Crystal & Symmetry & System & Method & Remark & Result & experiment \\
\hline
AlGaN$_2$O$_8$ & C2 & ε$_{biax}$ = -0.8% in the (001) plane & PBE & - & longest distance from Ga to its first shell of neighbours 1.928 Å; strain normal to the (001) plane 0.586 % & - \\
Sn$_3$ZrS$_8$ & R$\bar{3}$m & ε$_{biax}$ = +0.75% in the (0001) plane & PBEsol & - & hole mass (harmonic mean over directions) 0.993 m_e & - \\
SnO & - & free-standing 2D crystal & vdW-DF-cx & without LO-TO splitting & highest zone-center phonon 585 cm-1 & - \\
Al$_2$O$_3$ & C2/m & fixed Ga$_2$O$_3$ cell & PBEsol & - & calculated smallest direct gap 3.769 eV & unstrained Al2O3 (corundum (alpha), R-3c): optical gap 8.8 eV (300 K, optical spectroscopy) \\
W$_3$Ge$_2$Si$_4$ & Fmm2 & - & PBE & doubtful & density of states within about 0.2 eV of the Fermi level 0.121 states/eV per atom & - \\
CsTe$_2$O$_6$ & Fd$\bar{3}$m & - & r²SCAN+D4 & - & calculated band gap 0.00 eV & CsTe2O6 (R-3m): band gap 1.36 eV (powder, diffuse reflectance) \\
HfRh3 & Pm-3m & - & LDA & - & density of states within about 0.2 eV of the Fermi level 0.831 states/eV per atom; mean Fermi velocity 4.533 10⁵ m/s; shear modulus (Hill average) 137.2 GPa; Young's modulus (Hill average) 351.2 GPa; elastic constant C11 390.6 GPa; elastic constant C12 203.2 GPa & - \\
Al$_3$PAs$_2$ & I$\bar{4}$m2 & - & LDA & - & lowest optical phonon at the zone centre (negative if imaginary) 89.67 cm⁻¹; mean electronic relative permittivity 9.104; long-wavelength refractive index (mean over directions) 3.017 & - \\